Simulation summary

With HISS, we obtain for WMo3ReS10 (Cm) a calculated band gap of 0.00 eV.

With HSEsol, we obtain for a (100) slab of BaCaZn (P4/nmm, tetragonal) (9.6 Å film) a calculated band gap of 0.00 eV.

With TM, we obtain for a (100) slab of MgIrZn2 (I-4m2, tetragonal) (7.5 Å film) a calculated band gap of 0.00 eV.

Calculations on a (110) slab of Pt5Ge (C2/m, monoclinic) (13.4 Å film) with r2SCAN+SOC yield a calculated band gap of 0.00 eV.

With r2SCAN, we obtain for the (10-10) surface of AcOH (R-3m) (7.2 Å film) a calculated band gap of 2.90 eV.

Calculations on HfTi3Cr2Si4 (Amm2) with r2SCAN yield a calculated band gap of 0.00 eV.

Calculations on a (010) slab of Ag2SnTiS4 (Pmn21, orthorhombic) (13.1 Å film) with HISS yield a calculated band gap of 2.16 eV.

Calculations on the (110) surface of ScAgZn2 (F-43m) (9.0 Å film) with HSE03 yield a calculated band gap of 0.00 eV.

With PBEsol, we obtain for a (10-10) slab of Ba2SrS3 (P-3m1, trigonal) (15.2 Å film) a calculated band gap of 1.45 eV.

Calculations on Ge3Si2C (P3m1, trigonal) with HSE06 yield a calculated band gap of 0.00 eV.

Calculations on GdPd2Si2 (Fmmm, orthorhombic) with HISS yield a calculated band gap of 0.00 eV.

Calculations on a (11-20) slab of rhombohedral perovskite LaNiO3 (10.8 Å film) with HSE06 yield a calculated band gap of 0.00 eV. Experimentally, bulk LaNiO3 (R-3c) has a band gap of 0 eV (a metal, no gap).

With r2SCAN, we obtain for a film with its surfaces parallel to the (110) planes of Ba2MgAu (about 8 Å thick (on the ordered crystal's own axes), with Ni for the outermost Au) a calculated band gap of 0.00 eV.

Calculations on the (001) surface of SrAuP (P213) (9.8 Å film) with PBEsol yield a calculated band gap of 0.16 eV.

With HSE06, we obtain for a (10-10) slab of Ta2Mn3Si (P63/mmc, hexagonal) (4.2 Å film) a calculated band gap of 0.00 eV.

Calculations on a (11-20) slab of MgHgBeS3 (P3m1, trigonal) (5.8 Å film) with WC yield a calculated band gap of 2.08 eV.

With HSE06, we obtain for a (010) slab of tellurium(IV) oxide (Ima2, orthorhombic) (13.1 Å film) a calculated band gap of 3.83 eV. Measurements on bulk TeO2 (amorphous) find an optical gap of 3.44 eV.

With HSEsol, we obtain for a (010) slab of PdGa3Sn (P21/m, monoclinic) (3.9 Å film) a calculated band gap of 0.00 eV.

Calculations on AuInSb (F-43m, cubic) with PBEsol yield a calculated band gap of 0.00 eV.

Calculations on a (110) slab of Ti2VCN2 (I4/mmm, tetragonal) (8.3 Å film) with HISS yield a calculated band gap of 0.00 eV.

Calculations on NbMo2 (P-3m1, trigonal) with r2SCAN yield a calculated band gap of 0.00 eV.

Calculations on Y3NiZn2Al3 (P-62m, hexagonal) with HSE06 yield a calculated band gap of 0.00 eV.

With SOGGA, we obtain for the (100) surface of Cs3PtO4 (I4/mmm) (13.5 Å film) a calculated band gap of 0.00 eV.

With BEEF-vdW, we obtain for a (110) slab of Mg4GaSn5 (P4/mmm, tetragonal) (9.4 Å film) a calculated band gap of 0.00 eV.